Computed values

compound, space group, case, theory, remark, result, experimental value
CuKO, Cmcm, -, HSE06 hybrid DFT, -, volume 22.1 Å^3/atom, CuKO (I-4m2): volume = 19.82 Å³/atom (diffraction)
TaTiLaO6, P-31c, -, r2SCAN meta-GGA, without LO-TO splitting, highest Γ-point phonon frequency 756 cm⁻¹, -
Lu3RhNi2, P4/mmm, -, DFT (PBEsol), -, DOS near EF (about ±0.4 eV) 0.582 states/eV per atom, -
Ta7NbPt4, I4mm, -, PET-OMat-S (machine-learned potential), -, polycrystalline shear wave velocity 1.983 km s⁻¹; ΘD (elastic) 256.1 K, -
2H-VSe2, -, -, rVV10, -, net magnetic moment μ 0.31 μB/atom, -
Zn4Se2STe, Pm, -, BEEF-vdW, doubtful: it relaxed to a cell whose proportions differ from the given one's by over 8%, E_form -0.51 eV atom⁻¹, -
MoFe3Si2, P4/mmm, +0.8% uniaxial strain along [001], HISS, without LO-TO splitting, highest Γ-point phonon frequency 494 cm⁻¹, -
TaNi2Cu, I-4m2, -, DFT-LDA, -, DOS near EF (about ±0.2 eV) 0.939 states/eV per atom; average band velocity magnitude at EF 2.079 10⁵ m/s, -
FeScB2O6, R-3, -, HSE06 hybrid DFT, not the ground state, ρ 3.821 g/cc; average nearest-neighbor distance ⟨dNN⟩ 1.515 Å; unit-cell edge length a 4.687 Å; c-axis lattice parameter 14.97 Å; mean distance d_avg of the 6 nearest atoms from the Sc site 2.128 Å, -
Al2MnV, F-43m, -, optB86b-vdW, without LO-TO splitting, highest Γ-point phonon frequency 415 cm⁻¹, -
NbTaAs4, Cm, +3% uniaxial strain along [001], r2SCAN meta-GGA, -, theoretical energy band gap 0.00 eV, -
AuBa2, Cmce, -, PET-MAD-S 1.6 (machine-learned potential), -, E_form -0.54 eV atom⁻¹, -